Computed values

[r²SCAN] Al₄CoTc (space group #123): largest atomic moment = 0.95 μB, magnetisation = 0.14 T, size of the spin polarisation at Fermi level = 3 %, lead of parallel spins over the best other order = 4 meV per magnetic atom
[r2SCAN+rVV10] CaBa (space group #221): formation energy = 0.05 eV/atom
[r²SCAN] Li₄NaKO₃ (space group #107): density = 2.40 g/cm³, energy above competing phases = 39 meV/atom, cohesive energy = 3.57 eV/atom
[r²SCAN] PtCu3 (space group Pm-3m): formation energy = -0.16 eV/atom [expt.: formation enthalpy -43.19 kJ/mol (powder, direct synthesis calorimetry)]
[r²SCAN] AlSc₂F₉ (space group #164): shear modulus = 52 GPa, Young's modulus = 134 GPa
[r²SCAN] Al₂Au₅Zr (space group #123): volume = 17.4 Å³/atom
[r²SCAN] Mg2Pt (space group I4/mcm): magnetic moment = 0.00 μB/atom
[DD-r2SCANH with spin-orbit coupling] Sr2Sb2O7 (space group Imma): calculated band gap = 4.67 eV [expt.: band gap 4.0 eV (weberite)]
[r²SCAN] Li4NCl (space group R-3m): density = 1.71 g/cm³, energy above competing phases = -7 meV/atom, cohesive energy = 3.07 eV/atom
[r2SCAN+rVV10] Na7Dy3Cl16 (space group P-1) (remark: 4f moments left out): magnetic moment = 0.00 μB/atom
[r²SCAN] BiAgSr (space group #129): density = 7.49 g/cm³, energy above competing phases = 39 meV/atom, cohesive energy = 3.00 eV/atom, states at Fermi level = 0.03 per eV per atom
[GGA-PBEsol] IrB₃S₃ (space group #36): calculated least direct gap = 1.99 eV
[r²SCAN] Ir₃LuB₄ (space group #176), H interstitial defect (Hᵢ): binding energy of one added H atom = -1.37 eV, volume that one added H atom takes up = 3.4 Å³, change of the cell's net moment with one H atom added = 0.00 μB
[r2SCAN+rVV10] PbBa₂B₆O₁₂ (space group #148): magnetic moment = 0.00 μB/atom
[HSE06+D3] GaZnAsI (space group #194): formation energy = -0.37 eV/atom
[r2SCAN+rVV10] B2SeS (space group P2/m): calculated least direct gap = 2.29 eV